1. La3NbSb5 (P63/mcm): r²SCAN+rVV10 highest Drude plasma frequency along any direction 3.84 eV, range of the plasma energy ħω_p over all directions (highest minus lowest) 1.83 eV
2. BaCrS2 (P4/nmm): r²SCAN V/N 24 Å³ per atom
3. TlBiSe2 (P3m1): r²SCAN+rVV10 V/N 30 Å³ per atom
4. Au5Cd (P-62m): r²SCAN intrinsic resistivity at 300 K 6 micro-ohm cm
5. NaWB3O8 (P1): r²SCAN net spin moment 0.0 μB per atom
6. YBi2O4Br (P4/mmm): the Wannier-Mott model (on r²SCAN's masses and permittivity) exciton radius in the hydrogenic Wannier-Mott model 11.0 Å, Wannier–Mott exciton Rydberg energy Ry* 0.121 eV
7. K4P3H7 (R3): r²SCAN (remark: without LO-TO splitting) ω_max(Γ) 2358 1/cm
8. KCu2TaSe4 (Ama2): r²SCAN+rVV10 formation energy per atom -0.8 eV/atom
9. GeF2 (P212121): r²SCAN+rVV10 V/N 15 Å³ per atom [expt.: volume 16.73 Å³/atom (diffraction)]
10. KBa3Ge4 (P2/m): r²SCAN density 4.70 g cm⁻³, ΔE vs. competing phases 22 meV atom⁻¹, crystal binding energy relative to isolated atoms 3.40 eV/atom, density of states at the Fermi energy 0.31 per eV per atom
11. brucite Mg(OH)2: DD-RSH-CAM theoretical energy gap 9.3 eV
12. YCl3 (C2/m): GW (G0W0@r²SCAN) theoretical energy gap 7.8 eV